DFT (r2SCAN) predicts that Y2SeH4 [No. 166] has a heat of formation of -1.13 eV per atom.

WC gives In4Sn2TeS [I-4] (on the lattice of Ga4Sn2TeS) a computed Eg^dir of 0.337 eV.

DFT (r2SCAN) gives anti-ThCr2Si2-type Gd2BiO2 (uniaxial [001] strain of +1%, laterally clamped) (remark: without LO-TO splitting) a highest Γ-point phonon frequency of 507 1/cm.

MACE-MPA-0 (machine-learned potential) predicts that Ti2Se3 (titanium selenide) [No. 167] (remark: without LO-TO splitting) has a highest Γ-point phonon frequency of 201 1/cm.

WC predicts that Li2InCl3 (lithium indium chloride) [No. 71] has a computed band gap of 2.85 eV.

v2-sregTM predicts that HfTi4S4Se6 [No. 156] (uniaxially strained by -3.6% along [1-100]) has a N(E) within ~0.4 eV of EF of 0.299 states/eV per atom.

r2SCAN-L predicts that TiRh2Pd [P4/mmm] has a computed band gap of 0.00 eV.

DFT (r2SCAN) predicts that Ag2HfWO6 [R-3] has a heat of formation of -2.09 eV per atom.

DFT (r2SCAN) predicts that Sr2MnZnO2Se2 [No. 8] (in the unit cell of Sr2MnZnO2S2) has a ⟨dNN⟩ of 2.151 Å and a mean Se-site bond distance (CN = 3) of 2.469 Å.

PET-OMat-S (machine-learned potential) gives InGaZnO4 [Imma] an average κL at room temperature of 10.43 W/m-K and an orientation-averaged phonon thermal conductivity at room temperature for isotopically pure material of 10.52 W/m-K.

hybrid DFT (HSE06) predicts that intermetallic Hf4CuGa [No. 97] has a lowest zone-center optical phonon frequency (negative if imaginary) of 90.67 1/cm.

hybrid DFT (HSE06) predicts that AlB4As5 [R3m] has a cell volume per atom of 15.3 Å³/atom.

DFT (r2SCAN) gives intermetallic SrPb4 [No. 139] a N(E) within ~0.2 eV of EF of 0.338 states/eV per atom.

HSE12 predicts that Nb2S5 (niobium sulfide) [No. 11] has a computed band gap of 1.41 eV.

PET-MAD-S 1.6 (machine-learned potential) predicts that NbHfC (niobium hafnium carbide) [No. 156] has a cell volume per atom of 15.0 Å³/atom.

PBEsol+SOC gives Cr3N (chromium nitride) [No. 187] (in the unit cell of Co3N) a N(E) within ~0.2 eV of EF of 1.254 states/eV per atom.

DFT (r2SCAN) predicts that ordered Cd0.4Hg0.6Te [No. 160] (under biaxial strain of -2% in the (0001) plane) (remark: doubtful: the gap is so narrow that the bands may be crossed or inverted) has a computed Eg^dir of 0.046 eV.

hybrid DFT (HSE06) predicts that GaSbNAs [No. 31] (remark: without LO-TO splitting) has a highest Γ-point phonon frequency of 552 1/cm.

PET-OMAD-S (machine-learned potential) predicts that Na2SnZrS4 [P2/m] has a cell volume per atom of 21.5 Å³/atom.

DFT (PBEsol) gives intermetallic InBi [No. 216] a compression modulus of 36 GPa.

DFT (r2SCAN) predicts that HfSi2GeO8 [No. 65] has a cell volume per atom of 9.3 Å³/atom.

hybrid DFT (HSE06) gives Ti2CuGe (titanium copper germanide) [No. 123] (+1% (001) biaxial strain, out-of-plane dimension fixed) a computed band gap of 0.00 eV.

DFT (r2SCAN) predicts that KCuSe [Cmcm] has a cell volume per atom of 27.7 Å³/atom. In the lab, KCuSe (P63/mmc) shows a volume of 24.06 Å³/atom (diffraction).

SevenNet-l3i5 (machine-learned potential) gives MgBeGe2As4 [No. 82] (in the unit cell of MgBeSi2As4) (remark: without LO-TO splitting) a highest Γ-point phonon frequency of 505 1/cm.

DFT (LDA) predicts that intermetallic Au5Sn [No. 2] has a cell volume per atom of 17.4 Å³/atom. In the lab, Au5Sn (R32) shows a volume of 17.88 Å³/atom (diffraction).

hybrid DFT (HSE06) gives Ag2MgGeSe2Te2 [No. 5] (in the unit cell of Ag2CdGeSe2Te2) a computed band gap of 0.98 eV.

DFT (r2SCAN) predicts that FrLuSe2 (francium lutetium selenide) [No. 166] (under biaxial strain of -0.8% in the (10-10) plane) has a strain along the (10-10) plane normal of 0.491 %.

hybrid DFT (HSE06) predicts that Tl3In2Cl2Br3 [No. 8] (under biaxial strain of +1.2% in the (001) plane) has a lowest zone-center optical phonon frequency (negative if imaginary) of 22.46 1/cm.

DFT (r2SCAN) gives HgP2 (mercury phosphide) [No. 98] a ρ of 6.422 g/cm^3, a ⟨dNN⟩ of 2.345 Å, a unit-cell parameter a of 7.735 Å, a cell parameter along the c axis of 4.538 Å and a mean Hg-site bond distance (CN = 4) of 2.646 Å.

WC gives intermetallic Ti6Zn4AlCd [No. 12] (remark: doubtful: it includes the strain energy of another functional's geometry) an energy of mixing ΔE_mix (reference states: Ti3Zn2Cd and Ti3Zn2Al, both in space group Cmmm) of 0.099 meV per atom.

rVV10 predicts that WTiSe3Te [No. 156] (under biaxial strain of -1.5% in the (0001) plane) (remark: without LO-TO splitting) has a highest Γ-point phonon frequency of 317 1/cm.

HSE03 predicts that wurtzite AlAs [P63mc] (at 1 GPa) has a cell volume per atom of 22.6 Å³/atom. As measured, AlAs (F-43m) at ambient pressure has a volume of 22.67 Å³/atom (diffraction).